Crystal  Space group  Case  Theory  Bulk modulus B [GPa]  expt.
monoclinic Nb2As2P  Cm  -  PET-OMat-S (machine-learned potential)  123  -
AgCl  R3m  -  PBEsol  39  AgCl (Fm-3m): bulk modulus = 44.03 GPa
hexagonal NaICl2  P63/mmc  -  MACE-MPA-0 (machine-learned potential)  12  -
monoclinic MnAg2  C2/m  -  SevenNet-0 (machine-learned potential)  94  -
rhombohedral LiSc2BiO6  R3  R3 order with 12% unlike pairs  MACE-MPA-0 (machine-learned potential)  86  -
CdAl2Te4  P-42m  -  r2SCAN  34  -
cubic VCd3  Pm-3m  -  MACE-MPA-0 (machine-learned potential)  62  -
orthorhombic Ta3SnC  Cmcm  -  MACE-MPA-0 (machine-learned potential)  182  -
tetragonal Ta2Pd2AlIn  P-4m2  -  HSE06  163  -
trigonal CdGeTeO6  P-31m  -  MACE-MPA-0 (machine-learned potential)  52  -
tetragonal CuTa2Sb3  P-4m2  -  SOGGA  148  -
monoclinic SrHg2Sn2  P21/m  -  PET-OMat-S (machine-learned potential)  39  -
orthorhombic Ga2BiSbO8  Immm  -  r2SCAN  198  -
tetragonal Ni2CuSn  P4/mmm  -  PBEsol  171  -
chalcopyrite magnesium germanium arsenide  -  at 0.5 GPa  PET-OMAD-S (machine-learned potential)  57  -
tetragonal LaAu2ZnGe  P4/nmm  -  MACE-MPA-0 (machine-learned potential)  85  -
cubic barium titanium sulfide (BaTiS3)  Pm-3m  -  r2SCAN  80  BaTiS3 (P63/mmc): bulk modulus = 55.4 GPa (powder, synchrotron XRD in a diamond anvil cell)
trigonal AgLi2IrH6  P-3m1  -  PBEsol  37  -
Cs2CaClI3  Immm  -  PET-OMat-S (machine-learned potential)  12  -
hcp tin  -  -  r2SCAN  51  Sn (I41/amd): bulk modulus = 56.82 GPa (diamond anvil XRD)
RbKNaAs  P63mc  -  SevenNet-l3i5 (machine-learned potential)  14  -
MnAg3  Pm-3m  on the lattice of MnPt3  r2SCAN  195  -
tetragonal PrAg2Ga2  I4/mmm  -  PET-OMat-S (machine-learned potential)  74  -
tetragonal Ta2PtSiGe  I4/m  -  PET-OMat-S (machine-learned potential)  190  -
Zr3NbFe2  P4/mmm  -  r2SCAN  148  -
monoclinic La2Zn2Cu  C2/m  -  PBEsol  56  -
A15 Nb3Ir  -  -  r2SCAN  235  -
La3S4  I-43d  -  PBEsol  85  bulk modulus = 74 GPa
cubic Lu2RuIr  Fm-3m  on the lattice of Sc2RuIr  r2SCAN  237  -
cubic Ca3MgO  Pm-3m  -  MACE-MPA-0 (machine-learned potential)  39  -
InB4P4Sb  Imm2  -  MACE-MPA-0 (machine-learned potential)  112  -
cubic Hf3Sn  Pm-3n  -  r2SCAN  118  -